Calculated properties

r²SCAN+rVV10 run on Hf1 N1 Ti1 in No. 129 finished: volume = 13.5 Å³/atom
HSE06+D3 run on C2H6Cl5SeTa in Cmc21 finished: longest distance from Cl to its first shell of neighbours = 2.330 Å
DFT-PBEsol run on Hf2TaVCr8 in P-4m2 finished: elastic constant C33 = 332.4 GPa, elastic constant C44 = 90.42 GPa, Poisson's ratio (Hill average) = 0.335, longitudinal speed of sound in a polycrystal = 5.768 km/s, transverse speed of sound in a polycrystal = 2.874 km/s, elastic Debye temperature = 402.6 K
DFT-PBEsol run on Dy1 Pt1 Sb1 in No. 119, +2% uniaxial strain parallel to [001] finished: net magnetic moment = 0.00 μB/atom
DFT-PBEsol run on Al1 Co3 Ni1 Ta1 in No. 160 finished: formation energy = -0.28 eV/atom
DFT-r2SCAN run on Ir4Mn in R-3m (remark: not the ground state) finished: net magnetic moment = 0.73 μB/atom
DFT-PBEsol run on Ac2HfN2Te2 in I4/mmm (remark: without LO-TO splitting) finished: highest zone-center phonon frequency = 448 cm-1
rev-vdW-DF2 run on Hf1 S6 Sn1 Ti1 in No. 8 finished: volume = 21.6 Å³/atom
SCAN run on TaAsSe in P4/nmm finished: density of states within about 0.2 eV of the Fermi level = 0.655 states/eV per atom
DFT-PBEsol run on ZrAl3-type MnPd₃, (001)-plane biaxial strain: -3% finished: volume = 14.1 Å³/atom; vs observed: unstrained MnPd3 (I4/mmm): volume = 14.83 Å³/atom (diffraction)
DFT-r2SCAN run on Al4 Fe1 Ti3 in No. 123 finished: density of states within about 0.2 eV of the Fermi level = 0.797 states/eV per atom
PET-OMat-S (machine-learned potential) run on Cd2 Pb3 S4 Se1 in No. 160 finished: formation energy = -0.52 eV/atom
r²SCAN+D3(BJ) run on C₅H₅NO₃ in No. 62, pressurized to 4 GPa finished: longest distance from C to its first shell of neighbours = 1.462 Å, change in volume = -14.51 %
DFT-r2SCAN run on Cs1 Mg1 Na1 Pb1 in No. 40 finished: longest distance from Pb to its first shell of neighbours = 2.831 Å
DFT-HSE06 run on Ag2 Cu1 Sn2 in No. 107 finished: density of states within about 0.2 eV of the Fermi level = 0.304 states/eV per atom
DFT-HSE06 run on Au1 Bi1 Cs2 in No. 63, +3% (100) biaxial strain, out-of-plane dimension fixed finished: calculated band gap = 1.09 eV